Calculated properties

Ti2MnIn (P4/mmm), at 2 GPa
functional: MACE-MPA-0 (machine-learned potential)
remark: doubtful: it relaxed to a cell whose proportions differ from the given one's by over 8%
volume: 15.8 Å³/atom

cubic Au-Zn-Cu compound Au$_{12}$Zn$_{3}$Cu (Im$\bar{3}$m), -1.2% (001) biaxial strain
functional: PET-OMAD-S (machine-learned potential)
volume: 15.9 Å³/atom

orthorhombic Ta-Rh compound Ta$_{5}$Rh (Cmmm)
functional: DFT (PBEsol)
volume: 16.9 Å³/atom

tetragonal magnesium cobalt copper boride (MgCoCu$_{2}$B) (P4/mmm)
functional: DFT (PBEsol)
volume: 11.7 Å³/atom

L12 AgPt$_{3}$
functional: N12-SX
volume: 15.6 Å³/atom
expt.: volume 14.83 Å³/atom (diffraction)

InGa4N4Sb (Cm)
functional: r2SCAN meta-GGA
volume: 14.8 Å³/atom

rhombohedral W-Mo compound W$_{4}$Mo$_{3}$ (R$\bar{3}$m), +2.4% (0001) biaxial strain
functional: HSE06 hybrid DFT
volume: 16.1 Å³/atom

TaPt3 (Pm-3m), +2% biaxial strain in the (110) plane
functional: EAM (force field)
volume: 16.1 Å³/atom
expt.: unstrained TaPt3 (Pmmn): volume 15.39 Å³/atom (diffraction)